Relaxed structures from a DFT study of interstitial Ru in C (Fd-3m)

They can include metastable forms and reference structures, such as a clean host or a free molecule. Learned potentials proposed many of the starting structures, and made any amorphous part.

A periodic cell (C128Ru, charge +1, net moment 1 μB), relaxed in r2SCAN with forces of up to 1.08 eV/Å left:
129
Lattice="7.1195 -7.1195 0 7.1195 0 7.1195 0 -7.1195 7.1195" pbc="T T T"
C 3.094 -2.241 1.319
C 1.309 -0.446 1.325
C 6.69 -5.77 1.365
C 4.896 -3.984 1.361
C 7.541 -8.457 2.222
C 5.787 -6.669 2.236
C 4.003 -4.893 2.235
C 2.207 -3.123 2.228
C 2.944 -0.555 3.005
C 6.672 -7.558 3.121
C 4.897 -5.782 3.122
C 8.455 -5.785 3.126
C 3.11 -4.011 3.114
C 6.686 -4.008 3.121
C 4.908 -2.286 3.064
C 1.31 -2.234 3.113
C 7.582 -10.209 4.014
C 9.289 -8.486 3.99
C 5.787 -8.443 4.011
C 4.006 -6.67 4.009
C 7.563 -6.669 4.01
C 2.228 -4.892 4.009
C 5.787 -4.894 4.008
C 4.001 -3.134 3.991
C 4.766 -0.714 4.596
C 6.691 -9.313 4.909
C 4.897 -7.557 4.897
C 8.455 -7.553 4.894
C 3.118 -5.781 4.898
C 6.675 -5.78 4.898
C 1.363 -3.981 4.906
C 4.896 -4.008 4.892
C 8.436 -3.981 4.901
C 3.088 -2.253 4.878
C 6.687 -2.238 4.883
C 10.083 -5.612 5.071
C 11.104 -8.487 5.722
C 7.642 -11.959 5.839
C 5.801 -10.162 5.843
C 9.353 -10.23 5.785
C 4.004 -8.445 5.786
C 7.579 -8.436 5.79
C 2.228 -6.67 5.787
C 5.787 -6.671 5.785
C 9.327 -6.655 5.807
C 4.008 -4.895 5.785
C 7.556 -4.888 5.791
C 5.785 -3.115 5.777
C 6.695 -11.091 6.708
C 4.896 -9.318 6.695
C 8.473 -9.332 6.677
C 3.11 -7.565 6.667
C 6.685 -7.558 6.671
C 10.259 -7.548 6.652
C 1.363 -5.773 6.698
C 4.896 -5.788 6.671
C 8.436 -5.779 6.698
C 3.123 -4.004 6.675
C 6.665 -4.005 6.674
C 4.894 -2.223 6.651
C 8.434 -2.21 6.673
C 6.697 -0.457 6.708
C 12.047 -5.736 6.845
C 10.186 -3.914 6.765
C 5.797 -8.464 7.546
C 4.001 -6.689 7.545
C 7.58 -13.784 7.589
C 5.801 -11.956 7.636
C 9.352 -12.013 7.568
C 3.997 -10.205 7.593
C 7.587 -10.217 7.581
C 11.13 -10.238 7.561
C 2.207 -8.451 7.556
C 12.891 -8.455 7.565
C 9.369 -8.446 7.557
C 7.571 -6.671 7.567
C 11.131 -6.673 7.598
C 5.785 -4.902 7.563
C 9.318 -4.882 7.598
C 7.546 -3.114 7.565
C 4.908 -7.615 8.393
C 8.474 -7.562 8.45
C 3.088 -5.801 8.426
C 6.687 -5.796 8.441
C 8.473 -11.121 8.466
C 6.692 -9.343 8.456
C 10.251 -9.344 8.454
C 12.015 -7.566 8.469
C 10.229 -5.779 8.471
C 4.894 -4.028 8.457
C 8.433 -4.005 8.469
C 6.657 -2.227 8.451
C 9.289 -13.808 9.312
C 11.104 -12.077 9.312
C 5.797 -10.252 9.335
C 12.891 -10.232 9.343
C 3.988 -8.524 9.274
C 7.593 -8.46 9.339
C 11.128 -8.45 9.349
C 5.832 -6.739 9.256
C 7.557 -4.9 9.35
C 7.579 -12.009 9.362
C 9.369 -10.241 9.352
C 9.347 -6.671 9.35
C 4.765 -6.084 9.964
C 8.474 -9.349 10.236
C 12.016 -9.329 10.233
C 6.7 -7.584 10.215
C 10.239 -7.559 10.239
C 8.46 -5.782 10.236
C 6.698 -3.97 10.22
C 10.259 -11.146 10.251
C 4.038 -7.109 10.69
C 9.328 -11.991 11.146
C 7.571 -10.232 11.127
C 11.131 -10.201 11.126
C 5.832 -8.543 11.06
C 9.347 -8.449 11.127
C 7.586 -6.668 11.131
C 13.105 -11.748 11.272
Ru 11.934 -13.063 11.849
C 10.229 -9.328 12.019
C 8.461 -7.563 12.016
C 12.053 -10.952 12.059
C 6.842 -5.725 12.074
C 9.318 -10.201 12.917
C 7.557 -8.448 12.898
C 10.983 -11.865 13.062
C 13.102 -13.645 13.166

A periodic cell (C128Ru, charge +1, net moment 1 μB), relaxed in r2SCAN with forces of up to 0.80 eV/Å left:
129
Lattice="7.1195 -7.1195 0 7.1195 0 7.1195 0 -7.1195 7.1195" pbc="T T T"
C 6.65 -5.731 1.235
C 1.385 -0.468 1.243
C 4.877 -4.013 1.318
C 3.106 -2.245 1.319
C 5.632 -6.486 2.013
C 0.619 -1.481 2.034
C 3.967 -4.885 2.213
C 2.232 -3.149 2.218
Ru 6.495 -7.713 3.038
C 4.854 -5.76 3.087
C 3.103 -4.017 3.104
C 6.679 -4.02 3.097
C 1.356 -2.262 3.094
C 4.881 -2.242 3.107
C 3.103 -0.446 3.096
C 7.736 -6.484 3.307
C 7.546 -10.255 4.002
C 9.315 -8.453 4.005
C 3.988 -6.696 3.999
C 2.213 -4.908 3.994
C 5.777 -4.92 4.004
C 3.991 -3.128 3.996
C 5.585 -8.68 4.282
C 7.421 -6.81 4.507
C 3.106 -5.796 4.883
C 10.205 -5.815 4.87
C 1.327 -4.018 4.883
C 4.887 -4.018 4.885
C 8.428 -4.04 4.868
C 3.102 -2.233 4.882
C 6.663 -2.243 4.878
C 4.881 -0.461 4.877
C 6.649 -9.425 4.974
C 4.826 -7.597 4.971
C 8.454 -7.649 5.05
C 6.579 -5.793 5.057
C 7.55 -12.027 5.764
C 5.766 -10.296 5.818
C 9.334 -10.245 5.776
C 3.948 -8.48 5.814
C 11.11 -8.464 5.771
C 2.215 -6.689 5.764
C 9.338 -6.702 5.819
C 3.995 -4.908 5.776
C 7.539 -4.901 5.819
C 5.774 -3.128 5.771
C 7.55 -8.531 5.87
C 5.703 -6.694 5.875
C 1.332 -5.79 6.641
C 11.991 -5.796 6.639
C 8.445 -2.251 6.64
C 6.667 -0.455 6.641
C 6.658 -11.143 6.662
C 4.871 -9.373 6.688
C 8.447 -9.381 6.701
C 3.1 -7.583 6.662
C 6.645 -7.598 6.725
C 10.224 -7.577 6.672
C 4.861 -5.798 6.704
C 8.439 -5.804 6.692
C 3.115 -4.009 6.652
C 6.662 -4.016 6.674
C 10.212 -4.029 6.662
C 4.888 -2.234 6.655
C 7.558 -13.8 7.515
C 5.766 -11.998 7.505
C 9.348 -12.014 7.524
C 2.237 -8.477 7.508
C 12.899 -8.456 7.528
C 4 -6.687 7.549
C 11.083 -6.682 7.524
C 7.558 -3.152 7.528
C 3.984 -10.255 7.558
C 7.553 -10.242 7.551
C 11.123 -10.239 7.553
C 5.759 -8.482 7.587
C 9.337 -8.469 7.57
C 7.546 -6.695 7.583
C 5.771 -4.905 7.572
C 9.325 -4.913 7.562
C 8.458 -11.091 8.395
C 10.238 -9.349 8.448
C 11.972 -7.541 8.386
C 3.157 -5.788 8.392
C 10.211 -5.796 8.444
C 4.896 -4.007 8.448
C 8.445 -4.026 8.446
C 6.69 -2.264 8.396
C 6.662 -9.365 8.457
C 4.878 -7.582 8.458
C 8.444 -7.583 8.46
C 6.661 -5.799 8.46
C 9.427 -13.792 9.223
C 7.565 -11.94 9.227
C 11.13 -12.019 9.325
C 5.767 -10.254 9.338
C 9.342 -10.231 9.326
C 12.906 -10.25 9.345
C 3.987 -8.474 9.338
C 7.551 -8.472 9.342
C 11.112 -8.451 9.342
C 5.77 -6.691 9.342
C 9.331 -6.689 9.341
C 7.553 -4.91 9.341
C 8.63 -12.757 9.987
C 10.239 -11.126 10.219
C 8.446 -9.359 10.223
C 6.662 -7.581 10.227
C 10.222 -7.577 10.23
C 4.885 -5.798 10.224
C 8.444 -5.8 10.228
C 6.667 -4.022 10.231
C 11.977 -9.391 10.259
C 11.108 -13.809 11.108
C 9.357 -12.01 11.079
C 12.888 -12.031 11.116
C 7.553 -10.254 11.109
C 11.09 -10.271 11.119
C 5.77 -8.472 11.112
C 9.329 -8.473 11.114
C 7.552 -6.691 11.113
C 11.991 -11.157 12.011
C 10.206 -9.371 12.009
C 8.445 -7.58 11.998
C 6.663 -5.799 11.996
C 12.888 -13.807 12.878
C 11.092 -12.04 12.884
C 9.32 -10.269 12.882
C 7.553 -8.472 12.879

A periodic cell (C128Ru, charge -2), relaxed in r2SCAN with forces of up to 0.55 eV/Å left:
129
Lattice="7.1195 -7.1195 0 7.1195 0 7.1195 0 -7.1195 7.1195" pbc="T T T"
C 6.665 -5.763 1.337
C 4.879 -3.992 1.336
C 3.094 -2.223 1.334
C 1.316 -0.445 1.331
C 7.548 -8.45 2.22
C 5.764 -6.625 2.25
C 3.987 -4.876 2.23
C 2.205 -3.111 2.224
C 6.664 -7.562 3.103
C 4.887 -5.78 3.112
C 8.45 -5.784 3.099
C 3.1 -3.994 3.122
C 6.668 -4.014 3.1
C 1.321 -2.217 3.112
C 4.879 -2.228 3.123
C 3.104 -0.446 3.114
C 7.551 -10.235 3.999
C 5.77 -8.458 3.991
C 9.341 -8.46 4.008
C 3.983 -6.666 4.016
C 7.558 -6.691 3.987
C 2.203 -4.893 4.003
C 5.776 -4.941 3.955
C 4.009 -3.121 4.016
C 4.911 -4.098 4.812
C 6.662 -9.341 4.884
C 4.88 -7.573 4.886
C 8.447 -7.563 4.89
C 3.097 -5.813 4.878
C 6.684 -5.819 4.871
C 10.221 -5.768 4.882
C 1.307 -3.992 4.875
C 8.458 -4.022 4.877
C 6.659 -2.281 4.885
C 3.122 -2.217 4.92
C 4.857 -0.402 4.888
C 5.922 -3.372 5.623
C 3.986 -4.955 5.734
C 7.543 -12.007 5.781
C 9.319 -10.254 5.759
C 5.769 -10.227 5.777
C 3.985 -8.459 5.779
C 7.55 -8.457 5.777
C 11.049 -8.299 5.779
C 2.193 -6.689 5.783
C 5.776 -6.697 5.771
C 9.318 -6.643 5.785
C 7.62 -4.971 5.757
C 3.014 -4.152 6.528
C 6.763 -4.123 6.614
C 6.661 -11.112 6.671
C 4.878 -9.343 6.67
C 8.442 -9.332 6.675
C 3.094 -7.575 6.67
C 6.662 -7.572 6.668
C 10.16 -7.473 6.668
C 1.301 -5.801 6.676
C 4.894 -5.817 6.662
C 8.457 -5.796 6.662
C 11.991 -5.753 6.676
C 10.215 -3.993 6.668
C 5.275 -2.905 6.679
C 8.429 -2.233 6.67
C 6.655 -0.386 6.698
C 11.878 -8.835 6.79
C 9.313 -12.054 7.529
C 7.54 -3.127 7.529
C 7.548 -13.776 7.559
C 5.769 -11.995 7.564
C 3.985 -10.228 7.562
C 7.551 -10.222 7.558
C 2.199 -8.46 7.559
C 5.768 -8.459 7.561
C 9.252 -8.359 7.58
C 12.865 -8.236 7.639
C 3.994 -6.692 7.555
C 7.539 -6.672 7.564
C 11.084 -6.608 7.581
C 5.842 -4.988 7.565
C 9.323 -4.88 7.561
Ru 10.956 -10.213 7.795
C 8.447 -11.108 8.437
C 8.383 -7.511 8.447
C 3.112 -5.807 8.442
C 6.689 -5.829 8.448
C 8.438 -3.994 8.447
C 6.615 -2.221 8.399
C 6.655 -9.341 8.456
C 4.88 -7.577 8.455
C 11.994 -7.442 8.523
C 10.205 -5.746 8.463
C 5.064 -4.215 8.548
C 9.94 -9.018 8.689
C 9.333 -13.801 9.333
C 7.561 -12.002 9.329
C 12.922 -10.263 9.34
C 5.769 -10.232 9.345
C 3.988 -8.46 9.347
C 7.553 -4.896 9.342
C 11.149 -12.073 9.357
C 9.274 -10.184 9.379
C 7.524 -8.445 9.356
C 11.079 -8.359 9.403
C 5.772 -6.696 9.355
C 9.311 -6.645 9.353
C 10.236 -11.11 10.211
C 11.993 -9.34 10.218
C 8.433 -5.774 10.238
C 6.681 -3.994 10.242
C 8.402 -9.348 10.267
C 6.643 -7.577 10.253
C 10.214 -7.515 10.284
C 4.88 -5.811 10.254
C 11.116 -13.784 11.12
C 9.344 -12.006 11.1
C 12.89 -12.009 11.122
C 7.543 -10.236 11.121
C 11.11 -10.224 11.11
C 9.308 -8.446 11.145
C 7.535 -6.673 11.133
C 5.748 -8.471 11.151
C 11.999 -11.113 12.006
C 10.214 -9.343 12.01
C 8.412 -7.575 12.031
C 6.653 -5.769 12.016
C 12.882 -13.76 12.905
C 11.105 -11.995 12.896
C 9.324 -10.233 12.895
C 7.508 -8.476 12.926

A periodic cell (C128Ru, charge -2), relaxed in r2SCAN with forces of up to 0.48 eV/Å left:
129
Lattice="7.1195 -7.1195 0 7.1195 0 7.1195 0 -7.1195 7.1195" pbc="T T T"
C 6.649 -5.791 1.314
C 4.867 -4.015 1.325
C 3.101 -2.227 1.325
C 1.321 -0.438 1.302
C 7.526 -8.452 2.184
C 5.755 -6.683 2.21
C 3.97 -4.9 2.21
C 2.206 -3.105 2.217
C 8.409 -5.71 3.019
C 3.125 -0.403 3.023
C 6.618 -7.549 3.072
C 4.868 -5.789 3.098
C 3.1 -4.006 3.108
C 6.648 -4.004 3.1
C 1.302 -2.181 3.056
C 4.873 -2.236 3.116
C 9.176 -8.197 3.714
C 7.395 -6.551 3.86
C 7.569 -10.22 4.005
C 5.774 -8.461 4.004
C 3.989 -6.685 3.995
C 2.212 -4.907 3.991
C 5.754 -4.9 3.993
C 4.022 -3.154 4.015
C 8.452 -7.137 4.445
C 10.244 -5.712 4.832
C 6.636 -9.381 4.913
C 4.883 -7.577 4.886
C 3.107 -5.8 4.885
C 6.618 -5.763 4.859
C 1.337 -4.023 4.889
C 4.907 -4.041 4.877
C 8.44 -3.992 4.867
C 6.67 -2.237 4.886
C 4.895 -0.479 4.907
C 3.363 -2.458 5.063
C 9.175 -6.404 5.505
Ru 9.186 -8.265 5.576
C 7.547 -12.031 5.774
C 9.36 -10.364 5.813
C 5.744 -10.272 5.775
C 3.991 -8.465 5.775
C 2.213 -6.685 5.773
C 5.774 -6.695 5.771
C 4.005 -4.926 5.78
C 7.526 -4.874 5.762
C 5.809 -3.153 5.787
C 7.378 -8.637 5.948
C 11.291 -8.561 5.869
C 8.421 -5.746 6.609
C 6.635 -11.167 6.678
C 4.871 -9.36 6.671
C 3.105 -7.574 6.662
C 6.636 -7.603 6.69
C 1.325 -5.794 6.663
C 4.895 -5.809 6.662
C 11.992 -5.806 6.665
C 3.116 -4.064 6.703
C 6.675 -4.017 6.657
C 10.22 -4.015 6.656
C 4.994 -2.287 6.716
C 8.447 -2.233 6.662
C 6.67 -0.456 6.666
C 8.317 -9.498 6.804
C 10.482 -7.752 6.888
C 7.548 -13.799 7.543
C 5.747 -12.039 7.547
C 2.211 -8.459 7.549
C 7.57 -6.696 7.529
C 9.326 -4.907 7.533
C 9.337 -12.037 7.564
C 7.512 -10.318 7.628
C 11.139 -10.27 7.579
C 3.979 -10.244 7.553
C 5.745 -8.465 7.583
C 12.928 -8.476 7.582
C 3.998 -6.686 7.551
C 11.142 -6.705 7.583
C 5.787 -4.915 7.554
C 7.561 -3.126 7.555
C 9.364 -8.502 7.674
C 3.107 -5.78 8.422
C 6.681 -5.803 8.438
C 10.22 -5.798 8.435
C 8.454 -4.014 8.442
C 6.675 -2.228 8.445
C 8.434 -11.148 8.459
C 6.636 -9.368 8.476
C 10.237 -9.393 8.493
C 4.88 -7.582 8.452
C 8.459 -7.579 8.452
C 12.027 -7.566 8.47
C 4.903 -4.029 8.457
C 9.342 -13.751 9.27
C 7.537 -11.991 9.301
C 11.121 -12.024 9.334
C 9.338 -10.254 9.347
C 5.747 -10.237 9.348
C 12.907 -10.245 9.344
C 3.993 -8.454 9.329
C 7.548 -8.465 9.34
C 5.781 -6.688 9.333
C 9.333 -6.681 9.336
C 7.561 -4.905 9.333
C 11.126 -8.47 9.356
C 10.227 -11.112 10.209
C 8.445 -9.352 10.224
C 12.016 -9.353 10.238
C 6.666 -7.579 10.228
C 10.227 -7.575 10.228
C 4.897 -5.798 10.227
C 8.45 -5.795 10.224
C 6.682 -4.009 10.232
C 11.113 -13.798 11.108
C 9.341 -11.96 11.059
C 12.901 -12.023 11.116
C 7.548 -10.233 11.108
C 11.118 -10.241 11.115
C 5.774 -8.466 11.119
C 9.334 -8.463 11.114
C 7.554 -6.686 11.115
C 12 -11.143 12.011
C 10.226 -9.352 12.003
C 8.446 -7.575 12.004
C 6.665 -5.8 12.008
C 12.893 -13.809 12.895
C 11.113 -12.019 12.882
C 9.33 -10.239 12.887
C 7.556 -8.464 12.893

A periodic cell (C128Ru, charge +2), relaxed in r2SCAN with forces of up to 0.49 eV/Å left:
129
Lattice="7.1195 -7.1195 0 7.1195 0 7.1195 0 -7.1195 7.1195" pbc="T T T"
C 6.65 -5.737 1.25
C 1.387 -0.466 1.247
C 4.875 -4.014 1.319
C 3.11 -2.248 1.32
C 5.596 -6.485 2.032
C 0.648 -1.529 2.02
C 3.963 -4.884 2.212
C 2.238 -3.159 2.214
Ru 6.546 -7.72 2.971
C 4.844 -5.759 3.101
C 3.103 -4.02 3.107
C 6.676 -4.019 3.1
C 1.365 -2.277 3.1
C 4.88 -2.243 3.108
C 3.105 -0.446 3.098
C 7.763 -6.486 3.342
C 7.546 -10.261 4.002
C 9.32 -8.46 4.005
C 3.978 -6.693 4.001
C 2.211 -4.91 3.996
C 5.775 -4.919 4.007
C 3.99 -3.128 3.996
C 5.615 -8.617 4.25
C 7.41 -6.812 4.514
C 3.101 -5.796 4.887
C 10.205 -5.813 4.869
C 1.327 -4.02 4.887
C 4.883 -4.017 4.886
C 8.429 -4.037 4.866
C 3.103 -2.236 4.886
C 6.662 -2.243 4.878
C 4.88 -0.46 4.878
C 6.652 -9.413 4.966
C 4.826 -7.584 4.966
C 8.45 -7.661 5.052
C 6.569 -5.786 5.057
C 7.549 -12.028 5.767
C 5.761 -10.287 5.811
C 9.332 -10.246 5.778
C 3.952 -8.485 5.811
C 11.11 -8.464 5.771
C 2.212 -6.691 5.766
C 9.335 -6.7 5.816
C 3.992 -4.907 5.778
C 7.542 -4.903 5.818
C 5.774 -3.129 5.771
C 7.545 -8.533 5.875
C 5.704 -6.692 5.878
C 1.331 -5.792 6.646
C 11.989 -5.795 6.64
C 8.447 -2.254 6.637
C 6.666 -0.456 6.641
C 6.658 -11.141 6.661
C 4.871 -9.373 6.687
C 8.447 -9.383 6.703
C 3.102 -7.581 6.661
C 6.643 -7.598 6.728
C 10.221 -7.578 6.669
C 4.857 -5.796 6.705
C 8.438 -5.804 6.691
C 3.113 -4.008 6.654
C 6.661 -4.019 6.671
C 10.213 -4.029 6.66
C 4.886 -2.236 6.656
C 7.554 -13.803 7.518
C 5.76 -12.002 7.511
C 9.346 -12.013 7.527
C 2.24 -8.484 7.507
C 12.899 -8.457 7.526
C 11.079 -6.679 7.522
C 7.564 -3.161 7.52
C 3.983 -10.258 7.557
C 7.55 -10.243 7.552
C 11.121 -10.238 7.555
C 5.757 -8.483 7.588
C 9.334 -8.468 7.57
C 3.999 -6.688 7.552
C 7.545 -6.695 7.583
C 5.771 -4.906 7.571
C 9.325 -4.915 7.56
C 8.457 -11.091 8.397
C 10.234 -9.347 8.447
C 11.959 -7.545 8.388
C 3.154 -5.785 8.395
C 10.209 -5.796 8.443
C 4.895 -4.006 8.448
C 8.446 -4.033 8.444
C 6.692 -2.278 8.389
C 6.661 -9.365 8.459
C 4.877 -7.582 8.459
C 8.442 -7.583 8.46
C 6.66 -5.8 8.46
C 9.428 -13.795 9.227
C 7.559 -11.939 9.232
C 11.132 -12.018 9.326
C 5.766 -10.253 9.339
C 12.912 -10.253 9.342
C 9.342 -10.229 9.327
C 3.988 -8.475 9.339
C 7.549 -8.472 9.343
C 11.105 -8.447 9.34
C 5.769 -6.691 9.343
C 9.326 -6.688 9.34
C 7.552 -4.913 9.341
C 8.628 -12.747 9.989
C 10.246 -11.116 10.216
C 8.445 -9.358 10.223
C 11.989 -9.37 10.249
C 6.661 -7.581 10.228
C 10.215 -7.575 10.23
C 4.885 -5.797 10.224
C 8.442 -5.8 10.229
C 6.667 -4.025 10.231
C 11.109 -13.808 11.109
C 9.362 -12 11.08
C 12.888 -12.032 11.116
C 7.552 -10.252 11.109
C 11.099 -10.26 11.124
C 5.769 -8.472 11.112
C 9.327 -8.472 11.115
C 7.55 -6.69 11.113
C 11.994 -11.153 12.009
C 10.208 -9.369 12.007
C 8.442 -7.58 11.998
C 6.663 -5.8 11.999
C 12.886 -13.806 12.879
C 11.092 -12.038 12.882
C 9.322 -10.268 12.88
C 7.553 -8.474 12.879

A periodic cell (C128Ru, net moment 2 μB), relaxed in r2SCAN with forces of up to 0.67 eV/Å left:
129
Lattice="7.1195 -7.1195 0 7.1195 0 7.1195 0 -7.1195 7.1195" pbc="T T T"
C 6.665 -5.765 1.334
C 4.88 -3.992 1.337
C 3.098 -2.223 1.336
C 1.319 -0.446 1.329
C 7.545 -8.455 2.214
C 5.769 -6.631 2.245
C 3.988 -4.876 2.231
C 2.206 -3.109 2.226
C 6.662 -7.561 3.107
C 4.887 -5.786 3.104
C 8.452 -5.783 3.101
C 3.1 -3.994 3.122
C 6.672 -4.013 3.095
C 1.321 -2.22 3.113
C 4.882 -2.228 3.121
C 3.106 -0.446 3.115
C 5.783 -4.949 3.945
C 7.55 -10.232 4.003
C 5.771 -8.454 3.998
C 9.338 -8.455 4.006
C 3.987 -6.67 4.01
C 7.562 -6.688 3.99
C 2.204 -4.893 4.001
C 4.014 -3.12 4.012
C 4.921 -4.113 4.798
C 6.662 -9.34 4.891
C 4.881 -7.571 4.89
C 8.446 -7.561 4.891
C 3.094 -5.821 4.871
C 6.682 -5.816 4.873
C 10.22 -5.765 4.887
C 1.302 -3.995 4.873
C 8.46 -4.014 4.881
C 6.676 -2.269 4.878
C 3.12 -2.21 4.918
C 4.862 -0.399 4.892
C 5.942 -3.368 5.612
C 9.309 -10.245 5.75
C 3.99 -4.967 5.722
C 7.541 -12.008 5.782
C 5.77 -10.226 5.782
C 3.988 -8.457 5.782
C 7.552 -8.453 5.78
C 11.035 -8.275 5.787
C 2.195 -6.694 5.782
C 5.778 -6.694 5.773
C 9.308 -6.633 5.782
C 7.609 -4.952 5.768
C 2.976 -4.182 6.49
C 5.087 -2.908 6.494
C 6.761 -4.116 6.633
C 6.66 -11.112 6.672
C 4.88 -9.342 6.673
C 8.438 -9.334 6.679
C 3.097 -7.575 6.671
C 6.663 -7.57 6.673
C 10.155 -7.455 6.673
C 1.295 -5.809 6.671
C 4.891 -5.817 6.665
C 8.451 -5.787 6.667
C 11.994 -5.751 6.679
C 10.217 -3.992 6.673
C 8.433 -2.228 6.672
C 6.661 -0.399 6.69
C 11.863 -8.831 6.807
C 9.302 -12.065 7.529
C 7.542 -3.122 7.537
C 7.548 -13.783 7.56
C 5.77 -11.994 7.565
C 3.987 -10.227 7.564
C 7.549 -10.223 7.561
C 2.205 -8.459 7.562
C 5.769 -8.457 7.564
C 9.262 -8.357 7.577
C 12.88 -8.271 7.641
C 3.994 -6.693 7.558
C 7.542 -6.671 7.567
C 11.087 -6.605 7.583
C 5.834 -4.97 7.565
C 9.322 -4.877 7.564
Ru 10.936 -10.281 7.746
C 8.443 -11.112 8.436
C 3.112 -5.809 8.445
C 6.636 -2.212 8.434
C 6.657 -9.34 8.457
C 4.882 -7.575 8.457
C 8.39 -7.514 8.46
C 11.997 -7.454 8.518
C 6.685 -5.822 8.457
C 10.206 -5.744 8.467
C 8.433 -3.994 8.453
C 5.067 -4.189 8.578
C 9.998 -9.033 8.667
C 9.333 -13.801 9.338
C 7.563 -12.006 9.329
C 5.772 -10.231 9.344
C 3.989 -8.459 9.347
C 7.552 -4.895 9.347
C 11.151 -12.07 9.372
C 9.292 -10.193 9.376
C 12.924 -10.25 9.363
C 7.527 -8.445 9.357
C 11.093 -8.358 9.407
C 5.772 -6.694 9.357
C 9.313 -6.643 9.357
C 10.238 -11.114 10.228
C 11.993 -9.338 10.233
C 8.432 -5.773 10.242
C 8.413 -9.339 10.259
C 6.646 -7.573 10.255
C 10.21 -7.516 10.282
C 4.883 -5.811 10.26
C 6.681 -3.998 10.252
C 11.113 -13.784 11.123
C 9.343 -12.006 11.107
C 12.89 -12.01 11.131
C 7.559 -10.237 11.111
C 11.11 -10.225 11.121
C 9.313 -8.445 11.144
C 7.538 -6.673 11.134
C 5.751 -8.469 11.15
C 12.001 -11.113 12.013
C 10.216 -9.341 12.015
C 8.417 -7.574 12.027
C 6.655 -5.772 12.018
C 12.883 -13.762 12.907
C 11.106 -11.994 12.901
C 9.328 -10.232 12.899
C 7.521 -8.471 12.921

A periodic cell (C128Ru), relaxed in r2SCAN with forces of up to 0.67 eV/Å left:
129
Lattice="7.1195 -7.1195 0 7.1195 0 7.1195 0 -7.1195 7.1195" pbc="T T T"
C 6.662 -5.764 1.334
C 4.876 -3.992 1.335
C 3.095 -2.223 1.335
C 1.32 -0.443 1.33
C 7.547 -8.453 2.216
C 5.764 -6.631 2.244
C 3.984 -4.878 2.228
C 2.204 -3.109 2.225
C 6.659 -7.56 3.106
C 4.88 -5.785 3.105
C 8.448 -5.781 3.099
C 3.096 -3.996 3.119
C 6.664 -4.01 3.097
C 1.322 -2.221 3.115
C 4.878 -2.227 3.118
C 3.105 -0.444 3.115
C 7.557 -10.234 4.01
C 5.767 -8.456 3.993
C 9.336 -8.453 4.006
C 3.98 -6.672 4.008
C 7.557 -6.685 3.989
C 2.205 -4.893 4.006
C 5.773 -4.945 3.951
C 4.003 -3.119 4.007
C 4.895 -4.112 4.803
C 6.659 -9.341 4.887
C 4.877 -7.572 4.886
C 8.442 -7.56 4.889
C 3.093 -5.817 4.877
C 6.674 -5.813 4.874
C 10.22 -5.764 4.882
C 1.313 -3.991 4.883
C 8.454 -4.009 4.878
C 6.666 -2.259 4.874
C 3.116 -2.21 4.916
C 4.865 -0.393 4.882
C 5.915 -3.358 5.593
C 3.977 -4.96 5.742
C 7.548 -12.004 5.785
C 5.768 -10.227 5.78
C 9.317 -10.242 5.768
C 3.985 -8.458 5.78
C 7.545 -8.454 5.776
C 11.053 -8.277 5.766
C 2.196 -6.688 5.785
C 5.773 -6.696 5.772
C 9.308 -6.635 5.776
C 7.6 -4.943 5.764
C 3.011 -4.134 6.545
C 5.1 -2.92 6.521
C 6.748 -4.118 6.647
C 6.659 -11.111 6.672
C 4.877 -9.342 6.671
C 8.431 -9.33 6.674
C 3.095 -7.574 6.671
C 6.66 -7.572 6.669
C 10.157 -7.466 6.667
C 1.308 -5.793 6.678
C 4.891 -5.82 6.667
C 8.447 -5.787 6.665
C 11.993 -5.753 6.677
C 10.215 -3.993 6.671
C 8.431 -2.228 6.671
C 6.669 -0.391 6.692
C 11.888 -8.816 6.782
C 9.314 -12.041 7.543
C 7.541 -3.122 7.542
C 7.555 -13.773 7.562
C 5.767 -11.994 7.564
C 3.984 -10.227 7.562
C 7.545 -10.222 7.559
C 2.203 -8.458 7.562
C 5.766 -8.457 7.561
C 9.242 -8.355 7.573
C 12.892 -8.27 7.643
C 3.992 -6.693 7.559
C 7.543 -6.675 7.563
C 11.086 -6.612 7.578
C 5.849 -4.999 7.575
C 9.321 -4.879 7.561
Ru 11.064 -10.243 7.815
C 8.436 -11.108 8.441
C 8.385 -7.51 8.449
C 3.113 -5.805 8.447
C 6.643 -2.214 8.443
C 6.654 -9.339 8.455
C 4.881 -7.577 8.457
C 11.993 -7.461 8.518
C 6.699 -5.838 8.455
C 10.205 -5.749 8.463
C 8.433 -3.998 8.454
C 9.956 -9.062 8.613
C 5.108 -4.255 8.603
C 9.333 -13.799 9.337
C 7.555 -12.004 9.33
C 5.767 -10.23 9.341
C 3.986 -8.458 9.346
C 11.153 -12.081 9.373
C 12.939 -10.268 9.375
C 9.276 -10.187 9.364
C 7.526 -8.443 9.353
C 11.078 -8.371 9.386
C 5.773 -6.699 9.357
C 9.311 -6.647 9.352
C 7.558 -4.902 9.35
C 10.238 -11.112 10.219
C 11.99 -9.345 10.227
C 8.437 -5.776 10.243
C 8.407 -9.34 10.261
C 6.648 -7.573 10.251
C 10.206 -7.525 10.271
C 4.885 -5.816 10.264
C 6.693 -4.003 10.262
C 11.115 -13.783 11.12
C 9.338 -12.004 11.101
C 12.894 -12.013 11.134
C 7.551 -10.232 11.112
C 11.108 -10.227 11.118
C 5.75 -8.463 11.141
C 9.311 -8.447 11.139
C 7.539 -6.673 11.134
C 12 -11.115 12.011
C 10.213 -9.341 12.011
C 8.419 -7.571 12.027
C 6.661 -5.77 12.021
C 12.887 -13.76 12.905
C 11.104 -11.995 12.898
C 9.326 -10.231 12.897
C 7.521 -8.466 12.92
